First-principles data

| Formula | Space group | System | Method | Remark | Result | experiment |
|---|---|---|---|---|---|---|
| Bi2PdHfSe6 | P1 | - | r2SCAN+rVV10 | - | density 7.31 g/cm³; energy above competing phases 108 meV/atom; cohesive energy 3.89 eV/atom; states at Fermi level 0.07 per eV per atom | - |
| CuFe2SnC2O4F12(10-2) surface | C2/c | - | r2SCAN+rVV10 | - | surface energy 0.60 J/m² | - |
| LaCoSi2(101) surface | Cmcm | - | r2SCAN meta-GGA | - | work function 3.65 eV | - |
| Ni3Ta7O19 | P63/m | - | r2SCAN meta-GGA | the magnetic order is undecided | net moment 0.10 μB per atom | - |
| tetragonal Cr2B(211) surface | - | spin polarization neglected | r2SCAN meta-GGA | - | surface energy 3.63 J/m² | - |
| SbICl6 | C2/m | - | G0W0 with spin-orbit coupling | - | calculated band gap 2.80 eV | - |
| Cs2TlMnCl6 | P4/mmm | - | r2SCAN+rVV10 | - | density 4.17 g/cm³; energy above competing phases 22 meV/atom; cohesive energy 3.33 eV/atom; states at Fermi level 0.09 per eV per atom | - |
| ZnAl2Se4 | C2/m | - | DD-RSH-CAM with spin-orbit coupling | - | calculated band gap 1.86 eV | ZnAl2Se4 (I-4): band gap = 3.52 eV (at 13 K, by optical spectroscopy, on a single crystal) |
| CuMg3SbF5 | P1 | - | r2SCAN+rVV10 | - | energy of formation -2.88 eV per atom | - |
| CuOsO3 | R-3c | - | HSE06 hybrid DFT | - | energy of formation -0.69 eV per atom | - |
| Zr2WO7 | C2 | - | r2SCAN+rVV10 | - | energy of formation -3.15 eV per atom | - |
| Sr2ZnSiS5 | P4/nmm | - | r2SCAN meta-GGA | - | calculated band gap 2.14 eV | - |
| GaMo3O6 | Ia-3 | - | r2SCAN+U | - | volume 11.8 Å³ per atom | - |
| Li3BP2O8 | P-1 | - | r2SCAN meta-GGA | - | bulk modulus 71 GPa | - |
| VWSn2 | I4mm | - | r2SCAN meta-GGA | - | volume 19.8 Å³ per atom | - |
| Bi2ZnTiO6 | P1 | - | r2SCAN+D4 | - | calculated least direct gap 3.69 eV | - |
| Rh(NO2)3 | P63 | - | r2SCAN meta-GGA | - | calculated band gap 3.34 eV | - |
| Ti5MnSb3 | P63/mcm | - | r2SCAN meta-GGA | - | volume 17.8 Å³ per atom | - |
| rutile-type FeO2 | - | - | r2SCAN meta-GGA | - | largest atomic moment 2.93 μB; magnetisation 0.00 T; lead of parallel spins over the best other order -198 meV per magnetic atom | - |
| GaTi3O6 | P-1 | - | r2SCAN+U | - | largest atomic moment 0.67 μB; magnetisation 0.00 T; lead of parallel spins over the best other order -2 meV per magnetic atom | - |
| Ti7Mn8Sn5 | I4/m | (130) surface | r2SCAN meta-GGA | - | work function 3.87 eV | - |
| Co4GaGe3 | R3 | - | r2SCAN meta-GGA | - | density 8.87 g/cm³; energy above competing phases 39 meV/atom; cohesive energy 4.26 eV/atom; states at Fermi level 0.19 per eV per atom | - |
| Ba6Tc5O18(0001) surface | R-3m | - | GGA-PBEsol | - | surface energy 0.47 J/m² | - |
| Ti4RuGe | P21/m | - | r2SCAN meta-GGA | - | volume 16.0 Å³ per atom | - |